Simulation summary

With PET-OMat-S (machine-learned potential), we obtain for KMoCl6 (R-3) a C44 of 3.76 GPa, a Poisson's ratio νH in the Hill approximation of 0.292, a polycrystalline P-wave velocity of 2.085 km/s, a S-wave velocity of the polycrystalline material of 1.131 km/s and a Debye temperature derived from elastic moduli of 119.2 K.

Calculations on AgCuS (silver copper sulfide) (P63/mmc, no. 194) (on the lattice of NaCuS) with SCAN yield an electronic DOS in a window of about ±0.2 eV centered on the Fermi energy of 0.058 states/eV per atom.

With DFT (PBEsol), we obtain for LiLa2TaS4O2 (P1, no. 1) a minimum optical phonon frequency ω_min at the Γ point (imaginary modes negative) of 84.92 cm-1, an average electronic part of the relative permittivity of 7.097 and a directionally averaged long-wavelength refractive index of 2.664.

Calculations on rhombohedral BN (at 3 GPa) with rev-vdW-DF2 yield an atomic volume of 8.3 A^3/atom. As measured, BN (F-43m) at ambient pressure has a volume of 5.91 Å³/atom (diffraction).